We ran HISS+SOC on Rb2TiWN4 (I-4) (+2% biaxial strain in the (001) plane) and found that its computed E_g^dir is 3.248 eV, its reciprocal of the direction-averaged inverse hole effective mass is 0.682 m_e, its strain energy per atom is 4.395 meV/atom and its mean biaxial stress (tension positive) is 1.858 GPa.
We ran HSE06 on calcium zinc oxysulfide (P63mc) and found that its computed E_g^dir is 4.131 eV. In the lab, CaZnOS (P63mc) shows a band gap of 3.7 eV (experimental value quoted from Sambrook et al. 2007).
We ran HSE06@PBE on ordered GeSe0.5Te0.5 (P21/m) (+2.25% shear strain between [100] and [010]) (remark: doubtful: the k-points may have missed a band edge, or a crossing of bands) and found that its computed E_g^dir is 0.482 eV.
When CaSnO3 (R-3) is calculated with HSE12s, the computed E_g^dir is 5.346 eV.
When calcium acetylide (I4/mmm) is calculated with B3LYP, the computed E_g^dir is 4.250 eV.
When ScIn2Al2N5 (R3m) is calculated with LDA, the computed E_g^dir is 1.032 eV.
We ran rVV10 on C10H14O4Pt (P-1) (at 4 GPa) (remark: doubtful: the cell isn't fully relaxed) and found that its computed E_g^dir is 2.168 eV.
When ordered Sr0.8Ca0.2Te (R-3m) is calculated with GW (G₀W₀@HSE06), the computed E_g^dir is 3.769 eV.
We ran HSE06+D3 on C5H3I2N (Fmm2) (+1.5% uniaxial strain along [100], other dimensions held) and found that its computed E_g^dir is 4.551 eV, its strain energy per atom is -0.001 meV/atom and its uniaxial stress (tension positive) is 0.163 GPa.
When C16H4Cl4N4 (P-1) (+1% biaxial strain in the (010) plane, other dimensions held) is calculated with GW (G₀W₀@HSE06), the computed E_g^dir is 3.405 eV.
We ran HSE06 on In6P4AsSb (P3m1) (at 6 GPa) and found that its computed E_g^dir is 0.269 eV.
We ran HSE06 on tilasite (MgCaAsO4F) and found that its computed E_g^dir is 6.232 eV and its reciprocal of the direction-averaged inverse hole effective mass is 4.771 m_e.